Calculated properties

## breithauptite (NiSb), -0.75% biaxial strain parallel to (0001)
DFT (PBE) results
mean atomic volume: 17 Å^3/atom
experimental value: unstrained NiSb (P63/mmc): volume 17.28 Å³/atom (diffraction)

## Al3NSb2 in P3m1
MACE-MPA-0 (machine-learned potential) results
remark: doubtful: it relaxed to a cell whose proportions differ from the given one's by over 8%
mean atomic volume: 22 Å^3/atom

## Ca2ZrSnO6 in Pmm2
MACE-MPA-0 (machine-learned potential) results
mean atomic volume: 14 Å^3/atom

## Ti2Nb2VN5 in R3m
r2SCAN meta-GGA results
mean atomic volume: 10 Å^3/atom

## In2GaPAs2 in Cm, -2% biaxial strain parallel to (001)
SevenNet-l3i5 (machine-learned potential) results
mean atomic volume: 26 Å^3/atom

## Ga2PAs in P3m1
DFT-LDA results
mean atomic volume: 21 Å^3/atom

## Cd7S5Se2 in R3m, -1% uniaxial deformation along [1-100]
DFT (PBEsol) results
mean atomic volume: 26 Å^3/atom

## CoO in R3m, -3% biaxial strain parallel to (0001)
MACE-MPA-0 (machine-learned potential) results
mean atomic volume: 12 Å^3/atom
experimental value: unstrained CoO (Fm-3m): volume 9.68 Å³/atom (diffraction)

## Li8VO6 in R-3, at 9 GPa
MACE-MPA-0 (machine-learned potential) results
mean atomic volume: 8 Å^3/atom

## NaMgF3 in Pnma
SevenNet-l3i5 (machine-learned potential) results
mean atomic volume: 12 Å^3/atom
experimental value: volume 11.21 Å³/atom (200 K, diffraction)

## rutile-type FeF2
PET-OMat-S (machine-learned potential) results
mean atomic volume: 13 Å^3/atom
experimental value: volume 12.16 Å³/atom (diffraction)

## Mg7V in Fm-3m
MACE-MPA-0 (machine-learned potential) results
remark: not the ground state
mean atomic volume: 22 Å^3/atom

## ZrTi2Ni2Si3 in Pm
LAK results
mean atomic volume: 15 Å^3/atom

## SmRe2Fe10 in Immm
DFT (PBE) results
mean atomic volume: 13 Å^3/atom

## RuCo4Si10 in I4/mmm, -1% biaxial strain parallel to (001)
DFT (PBE) results
mean atomic volume: 13 Å^3/atom

## Co3PdSi4 in R3
r2SCAN meta-GGA results
mean atomic volume: 11 Å^3/atom

## Al2InGa3N3P3 in P31m
DFT (PBEsol) results
mean atomic volume: 16 Å^3/atom

## Mg4HfSiO8 in C2/m, -1% uniaxial deformation along [010]
PET-OMAD-S (machine-learned potential) results
mean atomic volume: 11 Å^3/atom

## In2GaBSb4 in R3m
PET-OMat-S (machine-learned potential) results
mean atomic volume: 30 Å^3/atom

## EuYIr2As4 in Immm
PBE+U results
mean atomic volume: 20 Å^3/atom

## AlB4Sb5 in R3m
PET-MAD-S 1.6 (machine-learned potential) results
mean atomic volume: 20 Å^3/atom

## MgIr2Al in Fm-3m
PET-OMat-S (machine-learned potential) results
mean atomic volume: 14 Å^3/atom

## SiO2 in C2221, +2% biaxial strain parallel to (001)
BKS (force field) results
mean atomic volume: 15 Å^3/atom
experimental value: unstrained SiO2 (C2221): volume 15.08 Å³/atom (diffraction)

## LiInIr4O8 in F-43m
SevenNet-0 (machine-learned potential) results
mean atomic volume: 12 Å^3/atom

## RbCeOSe in Pmm2, +1.2% biaxial strain in the (001) plane
SevenNet-l3i5 (machine-learned potential) results
mean atomic volume: 34 Å^3/atom

## YNi2Si2 in I4/mmm, at 6 GPa
PW91 results
mean atomic volume: 15 Å^3/atom
experimental value: YNi2Si2 (I4/mmm) at ambient pressure: volume 14.97 Å³/atom (diffraction)

## tetragonal PbTiO3 in P4mm
SCAN results
remark: doubtful: it relaxed to a cell whose proportions differ from the given one's by over 8%
mean atomic volume: 13 Å^3/atom
experimental value: volume 12.68 Å³/atom (298 K, diffraction)

## Ta3VO10 in Pm, -3% biaxial strain in the (001) plane
PET-MAD-S 1.6 (machine-learned potential) results
mean atomic volume: 13 Å^3/atom

## GeGa2Te4 in I-4m2, at 3 GPa
DFT (PBEsol) results
mean atomic volume: 25 Å^3/atom

## Sn3Ge3N8 in Pm, -0.75% biaxial strain parallel to (001)
PET-OMat-S (machine-learned potential) results
mean atomic volume: 14 Å^3/atom

## Ga2TeSe in P3m1, -0.8% biaxial strain in the (0001) plane
DFT-LDA results
mean atomic volume: 26 Å^3/atom

## perovskite KTaO3, -4.5% uniaxial deformation along [111]
PET-OMat-S (machine-learned potential) results
mean atomic volume: 13 Å^3/atom
experimental value: unstrained KTaO3 (Pm-3m): volume 12.69 Å³/atom (298 K, diffraction)